First-principles data

Crystal	Space group	Case	experiment	Functional	Remark	Result
chalcopyrite silver indium selenide	-	ε_biax = +1% in the (110) plane	unstrained AgInSe2 (chalcopyrite, I-42d): a = 6.102, c = 11.69 Å (298 K), density = 5.81 g/cm³ (X-ray)	HSE06	-	lattice constant a 6.171 Å; lattice constant c 12.01 Å; density 5.529 g/cm³; mean distance to the nearest neighbour 2.628 Å; shortest distance from Ag to its first shell of neighbours 2.682 Å; longest distance from Ag to its first shell of neighbours 2.690 Å
Sr2CaZn3	P4/mmm	-	-	r²SCAN	-	resistivity at 300 K 26.3 μΩ cm
Fe2Pt2Ga	C2/m, #12	-	-	PBEsol+DMFT	-	calculated band gap 0.00 eV
Ti2Sn3S4Se6	P3m1, #156	constrained to the Hf2Sn3S4Se6 lattice	-	HSE06+D3(BJ)	-	calculated band gap 0.48 eV
PdRh3	P4/mmm	-	-	PBEsol	-	volume 13.8 Å³ per atom
Al8Ge	I4/mmm, #139	-	-	HSE06	doubtful: it includes the strain energy of another functional's geometry	formation energy 0.06 eV per atom
MgMnPt2	Pmmm, #47	uniaxial [110] strain of +2.25%	-	r²SCAN	-	density of states within about 0.4 eV of the Fermi level 0.274 states/eV per atom; highest zone-centre vibration of the computed cell 300.1 cm⁻¹; largest spin moment on one atom 4.222 μB; uniaxial stress, positive in tension 3.020 GPa
Ta3Mo	Immm	-	-	HSE03	-	volume 17.4 Å³ per atom
COS	R3m	-	-	HSE06+D3	-	volume 22.9 Å³ per atom
HgZn3SSe3	P3m1	-	-	MACE-MPA-0 (machine-learned potential)	-	shear modulus (Hill average) 20.29 GPa; Young's modulus (Hill average) 54.02 GPa; elastic constant C11 78.59 GPa; elastic constant C12 40.08 GPa; elastic constant C13 34.42 GPa; elastic constant C33 108.1 GPa
body-centered cubic potassium	-	ε_biax = -2% in the (001) plane	unstrained K (Im-3m): volume = 75.62 Å³/atom (diffraction)	PBEsol	-	volume 70.3 Å³ per atom
YLuNbAsO8	I-4m2, #119	-	-	DD-RSH-CAM	-	calculated smallest direct gap 7.620 eV
ZnTa2Se6	P42/mnm	-	-	PBEsol	-	density of states within about 0.4 eV of the Fermi level 0.366 states/eV per atom
In3GaP2Sb2	Pmm2, #25	-	-	PBEsol	-	calculated band gap 0.00 eV
MgScZn2	Fm-3m, #225	-	-	LDA	-	formation energy -0.33 eV per atom
TiSnS3Se	Pm, #6	-	-	rVV10	-	density of states within about 0.2 eV of the Fermi level 0.276 states/eV per atom
CaYPt4In2	P-6m2, #187	-	-	r2SCAN+SOC	-	formation energy -0.91 eV per atom
Pd2Tl3	P-3m1	-2.4% biaxial strain in the (10-10) plane, other dimensions held	-	r²SCAN	without LO-TO splitting	highest zone-center phonon frequency 170 cm⁻¹
Hf2Nb5	R-3m, #166	-	-	optB88-vdW	-	density of states within about 0.2 eV of the Fermi level 1.568 states/eV per atom
Ca3PbF8	Pm-3m, #221	-	-	r²SCAN	-	static dielectric constant 10.2
CaCd2Zn2Te5	R3m, #160	+1.5% [0001] uniaxial strain, lateral dimensions fixed	-	r²SCAN	-	energy relative to the unstrained cell 1.766 meV/atom; uniaxial stress, positive in tension 1.099 GPa
MgZrRh	P4/nmm, #129	-	-	PBEsol	-	lowest optical phonon at the zone centre (negative if imaginary) 91.91 cm⁻¹; resistivity from phonons at 300 K (in the basal plane) 19.13 μΩ cm; resistivity from phonons at 300 K (along c) 43.43 μΩ cm; electron-phonon coupling constant λ 0.290; electrons' mean free path at 300 K 8.199 nm
PdPtZn10	C2/m, #12	-	-	rMS-RPBEl	-	density of states within about 0.4 eV of the Fermi level 0.240 states/eV per atom
ordered Sn0.125Ge0.125Si0.75	Cm, #8	-	-	HSE06	-	calculated band gap 0.78 eV